First-principles data

Compound; Symmetry; Case; Method; Remark; Result; experiment
hcp Cu; -; biaxial ε∥ = +2.4%, (11-20) plane; DFT-PBEsol; doubtful; total energy per atom referenced to zero strain 10.01 meV atom⁻¹; -
ZnGeN2; No. 160; at a pressure of 10 GPa; RPBE; without LO-TO splitting; highest phonon wavenumber at q = 0 (without LO–TO splitting) 769 cm-1; ZnGeN2 (Pna21) at ambient pressure: highest zone-centre phonon = 785.9 cm⁻¹ (single crystal, polarized micro-Raman)
NiGe; No. 198; -; DFT-PBE; -; calculated VBM–CBM gap 0.00 eV; -
Li2TlPb; Fm-3m; -; DFT-PBE; -; incompressibility 30 GPa; -
zinc-blende AlAs; No. 216; -; DFT (LDA); -; V/N 22.4 Å3/atom; volume = 22.67 Å³/atom (diffraction)
AlB2-type ScB2; No. 191; -; MACE-MPA-0 (machine-learned potential); -; ΔEf -0.86 eV atom⁻¹; formation enthalpy = -307 kJ/mol (298 K, solute-solvent drop calorimetry)
Sc5InN6; No. 10; -; DFT-PBEsol; -; calculated VBM–CBM gap 0.49 eV; -
NbTi3Se8; No. 115; at a pressure of 1 GPa; DFT-r2SCAN; doubtful; "electronic density of states near the Fermi level (within about 0.4 eV) 0.446 states/eV per atom; spin polarization around the Fermi energy 45.04 %"; -
SrMnSO2; No. 123; -; DFT-PBE; -; "electronic density of states near the Fermi level (within about 0.4 eV) 0.302 states/eV per atom; largest single-site spin moment (m_max) 2.617 μB"; -
PbZrNSb; No. 156; -; DFT-PBEsol; -; "electronic density of states near the Fermi level (within about 0.2 eV) 0.447 states/eV per atom; mean carrier speed at the Fermi energy 7.809 10⁵ m/s"; -
BaSrTi2O6; No. 6; biaxial ε∥ = +1.2%, (001) plane; CHGNet 0.3.0 (machine-learned potential); doubtful; V/N 13.0 Å3/atom; -
Nb2MoN3; No. 187; fixed W2MoN3 cell; DFT-r2SCAN; -; electronic density of states near the Fermi level (within about 0.2 eV) 0.356 states/eV per atom; -
Mg2CdZnS4; No. 99; at a pressure of 4.5 GPa; PET-OMAD-S (machine-learned potential); -; V/N 16.8 Å3/atom; -
SnGeSiSe6; P2; +0.8% biaxial strain in the (100) plane; DFT-PBEsol; -; calculated VBM–CBM gap 0.28 eV; -
Li3Fe3NbO8; No. 166; -1.5% [0001] uniaxial strain; DFT-PBE; -; "largest single-site spin moment (m_max) 3.866 μB; total energy per atom referenced to zero strain 1.129 meV atom⁻¹; σ_uniaxial (tensile > 0) -1.936 GPa"; -
In4ScAlN6; No. 156; at a pressure of 10 GPa; DFT-PBEsol; -; volume change -5.827 %; -